First-principles data

| compound | space group | system | theory | remark | result | measured |
|---|---|---|---|---|---|---|
| ordered In₀.₆Al₀.₂Ga₀.₂Sb | Cm, no. 8 | - | BEEF-vdW | - | calculated band gap 0.00 eV | - |
| ordered SnSe₁.₅Te₀.₅ | P3m1, no. 156 | - | vdW-DF-cx | - | N(E) within ~0.2 eV of E_F 0.264 states/eV per atom | - |
| Ga₃PO₇ | R3m, no. 160 | - | AM05 | - | V/N 11.2 Å3/atom | volume 11.06 Å³/atom (293 K, diffraction) |
| yttrium gallium aluminum nitride YGaAl₂N₄ | Cm, no. 8 | - | r2SCAN | - | average electron effective mass 0.26 m₀ | - |
| scandium zinc gallium silicide ScZnGaSi | Pmmm, no. 47 | - | MACE-MPA-0 (machine-learned potential) | - | frequency of the lowest Γ-point optical mode (negative values denote imaginary frequencies) 103.6 cm-1 | - |
| Pt-Cu-Al compound PtCuAl₂ | P6̄m2, no. 187 | - | PBEsol | - | bulk resistivity at room temperature 13.9 uOhm cm | - |
| Sb₂Se₂Te | R3̄m, no. 166 | under 1.5 GPa pressure | r2SCAN+D3(BJ) | - | frequency of the lowest Γ-point optical mode (negative values denote imaginary frequencies) 58.57 cm-1 | - |
| Y2SnMoO8 | I-4 | - | r2SCAN | - | V/N 12.5 Å3/atom | - |
| Ra2LaBiO6 | R-3 | - | PBEsol | doubtful: the cell is unstable against strain in DFT | elastic stiffness coefficient c11 118.7 GPa; elastic stiffness coefficient c12 151.8 GPa; elastic stiffness coefficient c13 81.01 GPa; elastic stiffness coefficient c33 161.3 GPa; elastic stiffness coefficient c44 0.26 GPa | - |
| yttrium scandium copper oxide Y₂ScCu₃O₆ | C2/m, no. 12 | - | PBEsol | doubtful: it relaxed to a cell whose proportions differ from the given one's by over 8% | V/N 14.2 Å3/atom | - |
| lanthanum rhodium nickel boride LaRh₂NiB | P4/mmm, no. 123 | using the ScRh₂NiB cell parameters | r2SCAN | - | ⟨d_NN⟩ 2.154 Å; ⟨d_NN⟩ (La site, 12-fold coordination) 2.842 Å | - |
| KLiSnS2 | C2/m | - | MN15-L | - | average electron effective mass 0.35 m₀ | - |
| SiC | Cmmm | at 4 GPa | HSE06+D3(BJ) | - | calculated band gap 0.00 eV | SiC (4H, P63mc) at ambient pressure: band gap 3.26 eV (indirect) |
| LuNi2Si2 | I4/mmm | - | HSEsol | - | V/N 14.0 Å3/atom | - |
| RhCo5 | P4/mmm | on the lattice of RhCu5 | PBEsol | - | N(E) within ~0.2 eV of E_F 1.287 states/eV per atom; spin polarisation of the electronic states near the Fermi level -58.20 %; largest local magnetic moment (spin contribution) 1.795 μB | - |
| ordered MgS₀.₅Se₀.₂₅Te₀.₂₅ | Cm, no. 8 | - | r2SCAN | - | bulk modulus K 61 GPa | - |
| Be2PN3 | Cmc21 | - | rMS-RPBEl | - | formation energy -0.91 eV atom⁻¹ | - |
| manganese aluminum germanide Mn₂Al₂Ge | P3̄m1, no. 164 | - | MACE-MPA-0 (machine-learned potential) | without LO-TO splitting | ω_max(Γ) 317 cm-1 | - |
| Ti2TaMo3 | Cmmm | -1% uniaxial strain along [100] | PET-OMAD-S (machine-learned potential) | - | frequency of the lowest Γ-point optical mode (negative values denote imaginary frequencies) 112.5 cm-1 | - |
| Mn7Pd | Im-3m | - | HSEsol | - | N(E) within ~0.2 eV of E_F 0.461 states/eV per atom; spin polarisation of the electronic states near the Fermi level -54.14 %; G_VRH 46.84 GPa; polycrystalline Young's modulus (Hill) 118.7 GPa; elastic stiffness coefficient c11 110.4 GPa; elastic stiffness coefficient c12 71.98 GPa | - |
| Sr2MnO3 | C2/m | - | PBEsol+DMFT | - | calculated band gap 0.00 eV | - |
| AlPS4 | P222 | - | rev-vdW-DF2 | without LO-TO splitting | ω_max(Γ) 574 cm-1 | - |
| CN₆O | Pnma, no. 62 | - | r2SCAN+D3(BJ) | - | largest N–ligand distance in the first coordination shell 1.399 Å | - |
| W-Fe compound W₃Fe | R3̄m, no. 166 | - | vdW-DF | - | N(E) within ~0.4 eV of E_F 0.677 states/eV per atom; largest local magnetic moment (spin contribution) 2.028 μB | - |